DFT results

r2SCAN predicts that BaCaSi (space group P4/nmm) has a net spin moment of 0.00 μB/atom. r2SCAN predicts that alpha-SrSiO3 (space group C2/c) has a hole polaron level depth (ε_pol − E_VBM) of 2.38 eV and an energy gain upon hole self-trapping of 0.90 eV. r2SCAN+D4 gives the erbium dichloride (0001) surface (space group P6₃/mmc) (remark: 4f levels left out) an ionisation energy of 4.47 eV. HSE06 predicts that Ge4Se3S (space group Pm) has a calculated energy band gap of 1.50 eV. In experiments on GeS0.25Se0.75 (alloy, Pnma), the band gap is 1.27 eV (nanostructure, diffuse reflectance). r2SCAN gives AgWO₃ (space group Pm3̄m) a ΔE_f of -1.61 eV/atom. r2SCAN gives Sn₂Nb₅O₁₂ (space group P1̄) a volume of 14.3 Å3/atom. the study of adsorption in HSE06+D4 (starting from r2SCAN's structures) predicts that the CaCu₃Al₂ (1 1 0) surface (space group Cmmm) has a HSE06-D4 adsorption energy of NH of -0.89 eV, a HSE06-D4 adsorption energy of NH₂ of -0.66 eV and a HSE06+D4 adsorption energy difference (NH minus NH₂) of -0.22 eV. HSE06 gives GeV₂O₇ (space group P4̄2₁m) a calculated smallest direct gap of 4.81 eV and a calculated band-gap energy (incl. SOC) of 4.77 eV. r2SCAN gives HfTi₃Ge₄Sb₄ (space group Pmma) a ΔE_f of -0.45 eV/atom. r2SCAN+rVV10, against HSE06's band edges gives H in an interstitial position in GeSi₈C₉ (space group I4̄m2) a depth of the deepest CTL from the closest band edge of 0.48 eV, a donor depth below E_c of 0.48 eV and an acceptor level above the VBM of 1.79 eV. a calculation of effective masses (r2SCAN on HSE06's structure, without spin-orbit coupling) gives Cu₃Ga₃Si₅P₈S₄ (space group I4̄) a smallest principal value of the conduction-band effective mass tensor of 0.35 m_e, a maximum directional electron effective mass of 9.78 m_e, a DOS effective mass of electrons m_de of 1.02 m_e, an interband spacing to the next-higher band at the electron band edge of 0.04 eV, a minimum energy separation to the next conduction band for states near the CBM of 0.03 eV and a splitting between the spin-up and spin-down conduction band minima of 0.00 eV. r2SCAN predicts that the ScHf₂Nb₂Hg₂B₈ (0001) surface (space group P3̄m1) has an E_surf of 0.57 J/m2. r2SCAN+rVV10 predicts that the tin diselenide (1 0 1̄) surface (space group P2/m) has an E_surf of 0.18 J/m2. r2SCAN+rVV10 predicts that Ca₂IrAs (space group Cmcm) has a volume of 21.0 Å3/atom. r2SCAN+rVV10 predicts that CsRbKSnBS₅ (space group P1̄) has a ΔE_f of -1.08 eV/atom. r2SCAN gives the Cu₂Hg₅Ti₄Te₆S₂ (0001) surface (space group P3̄m1) an E_surf of 0.04 J/m2.